Task: estimate the GGA-PBEsol result for VTaC₂(110) (P4/mmm) (6.5 Å film) (remark: doubtful: it includes the strain energy of another functional's geometry).
Answer: surface energy 1.70 J/m²

Q: What does GGA-PBE give for Ag_Pb× in Ag₅Pb₂O₆ (P3̄1m) (26-atom cell)?
A: The density of states within about 0.4 eV of the Fermi level is 0.228 states/eV per atom.

Task: estimate the r²SCAN result for LaFeO₃ (Pm3̄m) (remark: doubtful).
Answer: volume 11.7 Å³ per atom
In experiments on LaFeO3 (Pnma), the volume is 12.14 Å³/atom (275 K, diffraction).

Task: estimate the GGA-PBE result for the (001) surface of PdAu2 (I4/mmm) (5.9 Å film) (remark: doubtful).
Answer: density of states within about 0.2 eV of the Fermi level 0.442 states/eV per atom